formula & space group & system & method & remark & result & measured \\
\hline
rock-salt lead(II) telluride & - & +1.2% axial strain in the [111] direction & GFN1-xTB (tight binding) & - & volume per atom 30 Å³ per atom & unstrained PbTe (Fm-3m): volume 33.90 Å³/atom (diffraction) \\
Sr₂ZrAlO₆ & Fm3̄m & - & PBEsol & - & lowest zone-centre optic mode frequency (negative when imaginary) 42.75 cm⁻¹; electron-phonon coupling constant λ 0.153; electron mean free path λ (300 K) 6.607 nm & - \\
Li₂YScI₈ & C2/m & - & rev-vdW-DF2 & doubtful: it includes the strain energy of another functional's geometry & ΔEf -1.6 eV/atom & - \\
W₂IrNi & Pmm2 & - & HSE06 & - & bulk modulus B0 331 GPa & - \\
PdNi2AgSn2 & Cmmm & +2.4% biaxial strain in the (100) plane & optB88-vdW & - & lowest zone-centre optic mode frequency (negative when imaginary) 19.02 cm⁻¹ & - \\
ZnCd₅Te₆ & P31m & - & bond-order (force field) & - & mixing energy relative to ZnTe and CdTe in the P63mc structure 6.554 meV/atom & - \\
BAl₄SbAs₄ & Imm2 & pressure: 6 GPa & PBEsol & - & volume per atom 20 Å³ per atom & - \\
BeMgSi₂P₄ & I4̄ & - & PBEsol & - & volume per atom 19 Å³ per atom & - \\
Ta₂Ru & Fmmm & - & HISS & - & theoretical energy gap 0.0 eV & - \\
TlInS & P3m1 & - & LDA & doubtful & density of states within about 0.4 eV of the Fermi energy 0.242 states/eV per atom & - \\
Cd₂ZnSe₂Te & P3m1 & - & PET-MAD-S 1.6 (machine-learned potential) & - & C44 15.55 GPa; polycrystalline Poisson's ratio ν (Hill average) 0.329; vL (polycrystal) 3.587 km s⁻¹; polycrystalline transverse sound velocity 1.809 km s⁻¹; Debye temperature ΘD from the average sound velocity 197.2 K & - \\
HfZrSi₂O₈ & I4̄ & -2.4% (001) biaxial strain & PET-OMat-S (machine-learned potential) & - & lattice thermal conductivity at 300 K, averaged over x, y and z 12.07 W/(m·K); phonon thermal conductivity perpendicular to the c-axis at 300 K 14.99 W/(m·K); c-axis κ_lat at 300 K 6.223 W/(m·K); κl,avg (300 K, no isotope scattering) 12.20 W/(m·K) & - \\
Mg₃Zn₃S₂Te₃Se & Cm & +1% axial strain in the [010] direction & PET-OMat-S (machine-learned potential) & - & energy relative to the unstrained structure 0.453 meV/atom; uniaxial tensile stress (negative in compression) 0.544 GPa & - \\
CsHS & P21/m & -0.5% biaxial strain in the (010) plane & HLE17 & - & theoretical minimum direct band gap 4.528 eV & - \\
Nb₃W₅ & Pmm2 & - & PBEsol & - & intrinsic resistivity at 300 K 47 μΩ-cm & - \\
Y₄Pd₃PtBi₄ & P4̄3m & - & HSE06 & - & ΔEf -1.2 eV/atom & - \\
tellurium (Te) & R3̄ & - & r2SCAN & - & bulk modulus B0 12 GPa & Te (P3121): bulk modulus 23 GPa (measurement temperature between 1 and 300 K) \\
BaZnTiSe₄ & P4/nbm & - & LDA & - & volume per atom 27 Å³ per atom & - \\
bismuth orthoniobate (BiNbO₄) & Cmc2₁ & - & MACE-MPA-0+D3(BJ) (machine-learned potential) & without LO-TO splitting & highest Γ-point phonon frequency 826 cm⁻¹ & BiNbO4 (Pnna): highest zone-centre phonon 894 cm⁻¹ (powder, Raman scattering at room temperature) \\
CaGeC & P4/nmm & - & r2SCAN & - & ρph(300 K) in the ab plane 41.87 μΩ-cm; phonon-limited resistivity along the c axis at 300 K 31.99 μΩ-cm; electron-phonon coupling constant λ 0.195; electron mean free path λ (300 K) 11.00 nm & - \\
SrMgO2 & I41/amd & - & PET-OMat-S (machine-learned potential) & - & volume per atom 14 Å³ per atom & - \\
Y₂AgSn & Fm3̄m & - & SCAN & doubtful: it includes the strain energy of another functional's geometry & ΔEf -0.6 eV/atom & - \\
lonsdaleite elemental silicon & - & - & LDA & - & lowest zone-centre optic mode frequency (negative when imaginary) 95.51 cm⁻¹ & - \\
Zn₂As₃Br & C2/c & - & TASK & - & hole effective mass mh* harmonically averaged over directions 0.622 m_e & - \\